Simulation summary

NaZnSeH in R-3m was studied in r2SCAN (remark: without LO-TO splitting), where its highest optical phonon frequency at Γ equals 1677 cm⁻¹.
InGa3P3Sb in P3m1 was studied in r2SCAN, where its minimum optical phonon frequency ω_min at the Γ point (imaginary modes negative) equals 45.31 cm⁻¹, its κ_l,avg (300 K) equals 24.67 W/m·K, its in-plane (⊥ c) lattice thermal conductivity at room temperature equals 27.72 W/m·K and its Tr(κ_L)/3 at room temperature with zero isotopic mass variance equals 25.27 W/m·K.
Ag2Ga2S3Te in C2 was studied in r2SCAN+D4, where its computed band gap equals 1.33 eV.
Within PBEsol+D3(BJ), Ag2ZnSnS4 in I-4 is found to have an enthalpy of formation of -0.44 eV atom⁻¹.
Within PBEsol, ZrAuGa in F-43m is found to have a polycrystalline shear modulus in the Voigt-Reuss-Hill approximation of 52.36 GPa, an aggregate Young's modulus Y (VRH) of 138.6 GPa, an elastic constant C11 of 180.5 GPa, an elastic constant C12 of 105.7 GPa and an elastic constant C44 of 65.63 GPa.
spinel CdIn2O4 in Fd-3m (+1% uniaxial strain along [001]) was studied in PBE0, where its minimum optical phonon frequency ω_min at the Γ point (imaginary modes negative) equals 89.21 cm⁻¹.
Within r2SCAN, CsRb2LaI6 in R3 is found to have a cell volume per atom of 56.7 Å³ per atom.
Li2SnF6 (lithium hexafluorostannate) in P-31m was studied in r2SCAN, where its computed band gap equals 6.32 eV.
GaBr2I in P63/mmc was studied in TPSS (remark: doubtful: it includes the strain energy of another functional's geometry), where its enthalpy of formation equals -0.36 eV atom⁻¹.
Within rVV10, Al2Te5 in Cmc2_1 (remark: without LO-TO splitting) is found to have a highest optical phonon frequency at Γ of 358 cm⁻¹.
Within HSE06, CsAcSeTe in R3m (-2.4% uniaxial strain along [0001], other dimensions held) is found to have a computed band gap of 2.69 eV.
Within SevenNet-l3i5 (machine-learned potential), Ba5SrO2Se4 in C2/m is found to have a minimum optical phonon frequency ω_min at the Γ point (imaginary modes negative) of 40.01 cm⁻¹.
Hg3As2I2 in C2/m (under an applied pressure of 2 GPa) was studied in LDA, where its computed band gap equals 0.00 eV.
NbCu2 in P6/mmm was studied in MACE-MPA-0 (machine-learned potential), where its cell volume per atom equals 14.0 Å³ per atom.
Within r2SCAN, LuBiO3 in R-3 (under an applied pressure of 2 GPa) is found to have a length of lattice vector a of 5.903 Å, a lattice parameter c of 14.47 Å, a ρ of 9.857 g/cm3, an average nearest-neighbor distance ⟨d_NN⟩ of 2.196 Å, a minimum distance from Lu to its nearest neighbors of 2.180 Å and a longest Lu–X distance (X = first-shell neighbor) of 2.291 Å.
Within WC, MnCo2Al in Fm-3m (under biaxial strain of +1.6% in the (001) plane, other dimensions fixed) is found to have a net magnetization of 1.01 μB/atom. Measurements on MnCo2Al (Fm-3m) find a net moment of 1 μB/atom (at 4.2 K, by magnetometry, on a polycrystal).